Simulation summary

Formula  Space group  Case  experiment  Theory  Remark  Result
monoclinic MnReB₈  P2/m  -  -  DFT (r2SCAN)  -  density of states within about 0.2 eV of the Fermi level 0.205 states/eV per atom; spin polarisation near the Fermi level -0.28 %; shear modulus (Hill average) 234.9 GPa; Young's modulus (Hill average) 554.1 GPa; largest spin moment on one atom 0.845 μB; Poisson's ratio (Hill average) 0.179
orthorhombic La₄PSbAs₂  Cmmm  -1.5% biaxial strain in the (001) plane  -  TM  -  density of states within about 0.2 eV of the Fermi level 0.110 states/eV per atom
orthorhombic Ti₂AlSi₂  Immm  -  -  DFT-PBEsol  -  density of states within about 0.2 eV of the Fermi level 0.509 states/eV per atom; shear modulus (Hill average) 88.64 GPa; Young's modulus (Hill average) 220.3 GPa; Poisson's ratio (Hill average) 0.243; longitudinal speed of sound in a polycrystal 8.051 km/s; transverse speed of sound in a polycrystal 4.692 km/s
monoclinic NbCr₃C₂N₂  C2/m  -  -  DFT (r2SCAN)  -  density of states within about 0.2 eV of the Fermi level 0.338 states/eV per atom
orthorhombic Ni₂AuSn  Amm2  -  -  DFT-PBEsol  -  density of states within about 0.2 eV of the Fermi level 0.676 states/eV per atom
URhSn5  P4/mmm  -  -  DFT-PBEsol  -  density of states within about 0.2 eV of the Fermi level 1.437 states/eV per atom; spin polarisation near the Fermi level 54.78 %; largest spin moment on one atom 2.142 μB
monoclinic sodium nickelate  -  -0.75% biaxial strain in the (001) plane  unstrained NaNiO2 (monoclinic Jahn-Teller distorted layered structure, C2/m): ordered moment = 1 μB (powder, for Ni, neutron diffraction)  DFT-PBEsol  -  density of states within about 0.2 eV of the Fermi level 0.255 states/eV per atom; mean Fermi velocity 1.390 10⁵ m/s; spin polarisation near the Fermi level 88.64 %; largest spin moment on one atom 0.701 μB; energy relative to the unstrained cell 1.137 meV/atom; mean in-plane stress, positive in tension -2.236 GPa
tetragonal VPt₃  I4/mmm  on the lattice of VRu3  -  optPBE-vdW  -  density of states within about 0.2 eV of the Fermi level 0.970 states/eV per atom; mean Fermi velocity 3.008 10⁵ m/s
monoclinic Rh₃PtCu₄  P2/m  -  -  DFT (r2SCAN)  -  density of states within about 0.2 eV of the Fermi level 0.825 states/eV per atom
tetragonal Co₃Bi  I4/mmm  -  -  DFT (r2SCAN)  -  density of states within about 0.2 eV of the Fermi level 0.523 states/eV per atom; mean Fermi velocity 4.060 10⁵ m/s; spin polarisation near the Fermi level -34.92 %; shear modulus (Hill average) 28.33 GPa; Young's modulus (Hill average) 78.85 GPa; elastic constant C11 193.2 GPa
WTi2SiC4  P3m1  -  -  MS1  -  density of states within about 0.2 eV of the Fermi level 0.316 states/eV per atom
tetragonal Pt₅Zn  P4/mmm  -  -  DFT (LDA)  -  density of states within about 0.2 eV of the Fermi level 1.241 states/eV per atom
cubic Ba₂FeCoO₆  Fm3̄m  -  -  DFT-PBEsol  -  density of states within about 0.2 eV of the Fermi level 0.485 states/eV per atom; spin polarisation near the Fermi level -57.78 %; shear modulus (Hill average) 89.30 GPa; Young's modulus (Hill average) 223.1 GPa; elastic constant C11 230.0 GPa; elastic constant C12 107.5 GPa
Y3Au2Ag3  P-62m  -  -  SG4  -  density of states within about 0.2 eV of the Fermi level 0.605 states/eV per atom
α-molybdenum monoboride  -  -  -  r²SCAN+rVV10  -  density of states within about 0.2 eV of the Fermi level 0.311 states/eV per atom
trigonal Co₅Pd  P3̄m1  -  -  N12  -  density of states within about 0.2 eV of the Fermi level 1.170 states/eV per atom; spin polarisation near the Fermi level -73.34 %; largest spin moment on one atom 1.667 μB
NbW5Mo  Fmm2  +2.25% biaxial strain in the (001) plane  -  MS-B86bl  -  density of states within about 0.2 eV of the Fermi level 0.433 states/eV per atom
orthorhombic Ni₄AgCu  Amm2  -  -  HISS  -  density of states within about 0.2 eV of the Fermi level 0.258 states/eV per atom; spin polarisation near the Fermi level -5.17 %; largest spin moment on one atom 0.982 μB
MnP-type palladium monogermanide  Pnma  -1.2% biaxial strain in the (001) plane  -  DFT-PBEsol  -  density of states within about 0.2 eV of the Fermi level 0.253 states/eV per atom; energy relative to the unstrained cell 2.881 meV/atom; mean in-plane stress, positive in tension -2.363 GPa
trigonal ordered Ta₀.₅Nb₀.₅C  P3̄m1  at 12 GPa  -  DFT-PBEsol  doubtful  density of states within about 0.2 eV of the Fermi level 0.461 states/eV per atom
cubic LaPt₄Ag  F4̄3m  -  -  PBEsol+SOC  -  density of states within about 0.2 eV of the Fermi level 0.744 states/eV per atom
rhombohedral AlGaSe₂Te  R3m  at 8 GPa  -  r²SCAN+D4  -  density of states within about 0.2 eV of the Fermi level 0.202 states/eV per atom
monoclinic ordered PdGe₀.₅Si₀.₅  P2₁  on the lattice of Ni2GeSi  -  LAK  -  density of states within about 0.2 eV of the Fermi level 0.253 states/eV per atom
CdRu2P  Cmcm  -  -  DFT (LDA)  -  density of states within about 0.2 eV of the Fermi level 0.744 states/eV per atom
LaNiO3  R-3c  +2.4% uniaxial strain along [1-100]  -  DFT (r2SCAN)  doubtful: the differences between the cells may be largely numerical noise or rounding  density of states within about 0.2 eV of the Fermi level 0.294 states/eV per atom
tetragonal YIn₂AlAs₄  I4/mmm  -  -  SCAN+rVV10  -  density of states within about 0.2 eV of the Fermi level 0.340 states/eV per atom
orthorhombic ZrBr₂Cl  Amm2  -  -  rev-vdW-DF2  -  density of states within about 0.2 eV of the Fermi level 0.433 states/eV per atom
cubic HgPd₂Ag  Fm3̄m  -  -  AM05  -  density of states within about 0.2 eV of the Fermi level 0.259 states/eV per atom; mean Fermi velocity 8.118 10⁵ m/s
Rh2CoGe  I4/mmm  -  -  DFT (r2SCAN)  doubtful: it relaxed to a cell whose proportions differ from the given one's by over 8%  density of states within about 0.2 eV of the Fermi level 0.358 states/eV per atom; mean Fermi velocity 4.285 10⁵ m/s; spin polarisation near the Fermi level -10.94 %; shear modulus (Hill average) 72.75 GPa; Young's modulus (Hill average) 196.6 GPa; elastic constant C11 321.9 GPa
orthorhombic Co₂Pt₂Ni  Imm2  -  -  TM  -  density of states within about 0.2 eV of the Fermi level 1.035 states/eV per atom; spin polarisation near the Fermi level -64.47 %; largest spin moment on one atom 1.870 μB
orthorhombic Sc₄Y₃Te  Cmmm  -  -  DFT-PBEsol  -  density of states within about 0.2 eV of the Fermi level 1.696 states/eV per atom
monoclinic Co₄Pt₃Mn₂  C2/m  -3.6% biaxial strain in the (001) plane, other dimensions held  -  DFT (r2SCAN)  -  density of states within about 0.2 eV of the Fermi level 0.621 states/eV per atom; spin polarisation near the Fermi level -45.64 %; largest spin moment on one atom 3.665 μB